Simulation summary

Within LDA, a 2D slab of TaSe2 (tantalum(IV) selenide) (uniaxial strain of -3% parallel to the shortest primitive vector) is found to have a DOS near E_F (about ±0.2 eV) of 0.800 states/eV per atom, an elastic strain energy of 10.12 meV/atom and a 2D uniaxial stress σ (positive in tension) of -3.172 N/m.
Zn2HgMg2Te5 (space group #160) (ordered R3m structure with 12% unlike-atom pairs) was studied in SevenNet-l3i5 (machine-learned potential), where its energy measured from that of the R3m ordering with an unlike-pair fraction of 0% equals 0.094 meV/atom.
Within MACE-MPA-0 (machine-learned potential), AlAuCdS4 (space group #160) (remark: doubtful: it relaxed to a cell whose proportions differ from the given one's by over 8%) is found to have an atomic volume of 22 Å^3/atom.
Within vdW-DF-C09, Cd3SSe2 (space group #8) is found to have a calculated minimum direct energy gap of 0.691 eV.
Within BLYP, Ta2CrN3 (space group P-6m2) (at 4 GPa) (remark: doubtful) is found to have an atomic volume of 10 Å^3/atom.
Within WC, Ni2PdSn (space group F-43m) (on the lattice of Ni2CuSn) is found to have a DOS near E_F (about ±0.2 eV) of 0.588 states/eV per atom, a Fermi velocity averaged over the Fermi surface of 5.583 10⁵ m/s and a largest local magnetic moment (spin contribution) of 0.000 Bohr magnetons.
SnAu5 (space group #155) was studied in PET-MAD-S 1.6 (machine-learned potential), where its Hill shear modulus equals 17.29 GPa, its Young's modulus (Voigt–Reuss–Hill average) equals 49.26 GPa, its C11 equals 128.1 GPa, its C12 equals 99.95 GPa, its C13 equals 96.62 GPa and its C33 equals 141.0 GPa. Measurements on it find a Young's modulus of 62 GPa (resonance).
BiScO3 (space group Pnma) (+1.5% uniaxial strain along [100]) was studied in SevenNet-l3i5 (machine-learned potential), where its atomic volume equals 13 Å^3/atom. As measured, unstrained BiScO3 (C2) has a volume of 13.73 Å³/atom (diffraction).
Within LDA, Pb4SSeTe2 (space group #160) (+1% equibiaxial strain in (0001)) is found to have a cell length a of 4.396 Å, a lattice parameter c of 42.07 Å, a mass density of 8.454 g/cm^3, a mean nearest-neighbour distance of 3.058 Å, a smallest first-neighbour distance of selenium of 3.031 Å and a longest Se bond length in the first coordination shell of 3.049 Å.
Within PBE0@PBE, Ga3InTeSe3 (space group #156) (-0.8% equibiaxial strain in (0001)) is found to have a calculated minimum direct energy gap of 1.840 eV.
VCr2N3 (space group R32) was studied in PBE, where its DOS near E_F (about ±0.2 eV) equals 0.714 states/eV per atom, its Drude plasma energy ħω_p averaged over directions equals 4.487 eV, its free-carrier plasma energy in the ab plane equals 4.073 eV, its Drude ħω_p (c-axis component) equals 5.216 eV, its directionally averaged resistivity–mean free path product equals 7.649 10⁻¹⁶ Ω m² and its basal-plane ρλ equals 8.839 10⁻¹⁶ Ω m².
CsRbSbTlCl6 (space group #216) was studied in rev-vdW-DF2, where its E_f equals -1.5 eV/atom.
Within BLYP, a 2D slab of MoHfS4 is found to have a DOS near E_F (about ±0.2 eV) of 0.551 states/eV per atom.
Within r2SCAN, Na3SbS4 (space group I-43m) is found to have an atomic volume of 23 Å^3/atom. Experimentally, Na3SbS4 (P-421c) has a volume of 23.39 Å³/atom (diffraction).
TaMo2CN2 (space group Amm2) was studied in MACE-MPA-0 (machine-learned potential), where its wavenumber of the lowest-lying optical phonon at the Brillouin zone centre (negative if imaginary) equals 131.4 cm-1.
MoRu (space group P-6m2) (-1.2% biaxial strain in the (0001) plane) was studied in PBE (remark: without LO-TO splitting), where its top zone-centre optical mode equals 149 cm-1.